Simulation summary

## tetragonal ordered CuI$_{0.5}$Br$_{0.5}$ (space group P$\bar{4}$m2, no. 115)
r2SCAN meta-GGA results
remark: doubtful: it includes the strain energy of another functional's geometry
alloy formation enthalpy from the F$\bar{4}$3m parent compounds CuBr and CuI: 7.621 meV per atom

## trigonal TaWN (space group P3m1, no. 156)
DFT (PBEsol) results
ab-plane electron-phonon resistivity at 300 K: 40.86 μΩ·cm
phonon contribution to the c-axis resistivity at 300 K: 27.92 μΩ·cm
electron-phonon coupling parameter: 1.647
mean free path l$_e$ of conduction electrons at 300 K: 1.984 nm

## orthorhombic Ga (gallium) (space group Cmce, no. 64)
SCAN results
electronic density of states near the Fermi level (within about 0.4 eV): 0.214 states/eV per atom

## L12 Pd3Sn (space group Pm-3m)
DFT (PBE) results
heat of formation: -0.5 eV atom⁻¹

## NaTl-type LiZn (space group Fd-3m)
DFT (PBEsol) results
electron-phonon coupling parameter: 0.401
mean free path l$_e$ of conduction electrons at 300 K: 12.41 nm

## rhombohedral NaNCO (space group R3m, no. 160)
r2SCAN meta-GGA results
theoretical minimum direct energy gap: 5.182 eV

## ScInN2 (space group P-4m2)
mBJ results
electron band mass: 0.35 m_e

## hexagonal HfN (hafnium mononitride) (space group P6$_3$/mmc, no. 194)
r2SCAN meta-GGA results
remark: doubtful
average v$_F$: 5.103 10⁵ m/s

## Sr2NCl (space group R-3m)
PET-OMAD-S (machine-learned potential) results
volume: 22 Å³/atom
experiment: volume 22.81 Å³/atom (diffraction)

## CsCl-type MgRh (space group Pm$\bar{3}$m, no. 221)
DFT-LDA results
electronic density of states near the Fermi level (within about 0.4 eV): 0.790 states/eV per atom

## CaF2-type nickel disilicide, +1.5% shear strain between [001] and [110]
DFT-LDA results
electronic density of states near the Fermi level (within about 0.2 eV): 0.295 states/eV per atom
average v$_F$: 6.673 10⁵ m/s

## GaBAsSb (space group R3m), +2.4% biaxial strain in the (0001) plane, other dimensions held
HSE06@PBE results
theoretical electronic band gap: 1.2 eV